DFT results

Task: estimate the DFT-PBEsol result for Ge on the Si site (next to 2 Co, 2 Ni and 6 Si) in CoNi3Si8 (Cmmm) (substitution level 1/16).
Answer: substitution energy 0.68 eV

Task: estimate the DFT-PBEsol result for ThSi2-type BaGe2(110) (10.0 Å thick layer).
Answer: density of states within about 0.2 eV of the Fermi level 0.410 states/eV per atom

Task: estimate the DFT-PBE result for a neutral N self-interstitial in MoN (P63/mmc) (supercell size: 32 atoms).
Answer: largest shift of a host atom 0.780 Å

Q: What does r²SCANh give for ordered Ba0.25Sr0.25Ca0.5TiO3 (I4/mmm)?
A: The calculated band gap is 3.01 eV.

Task: estimate the HSE06@PBE result for a sheet of 3R-MoS2 (R3m) (3 layers) (remark: doubtful).
Answer: ionization potential 5.34 eV
As measured, MoS2 (2H monolayer, P63/mmc) has an ionisation energy of 6.02 eV (monolayer, UPS).

Task: estimate the DFT-PBE result for S(001) (Pm-3m) (20.3 Å thick layer) (remark: doubtful: the cells may differ in a second way, such as a distortion that only some of them made, so their differences needn't come from the stated change).
Answer: work function 5.87 eV
In the lab, S (Fddd) shows a work function of 5.4 eV.

Task: estimate the MACE-MPA-0 (machine-learned potential) result for fluorite-type LuH2.
Answer: volume 10.5 Å³ per atom
Experiment gives it a volume of 10.62 Å³/atom (diffraction).

Task: estimate the DFT-PBE result for B2 FeRh(110) (Pm-3m) (8.5 Å thick layer).
Answer: net magnetic moment 2.10 μB per atom

Q: What does DFT-PBEsol give for Al3SbAs2 (Imm2)?
A: The lattice constant a is 4.129 Å, the lattice constant b is 12.39 Å and the lattice constant c is 5.840 Å.

Task: estimate the DFT-PBEsol result for a neutral B vacancy in AlBN2 (P-4m2) (supercell size: 64 atoms).
Answer: net spin moment of the cell 3 μB and largest spin moment on one atom 0.354 μB

Q: What does DFT-PBE give for a neutral Ge vacancy (site 6 of 9) in Ge9Si (Cm) (30-atom cell) (remark: doubtful)?
A: The net spin moment of the cell is 0.216 μB and the largest spin moment on one atom is 0.012 μB.

Q: What does DFT (LDA) give for Na3In2CoO6 (C2/m)?
A: The formation energy is -1.74 eV per atom.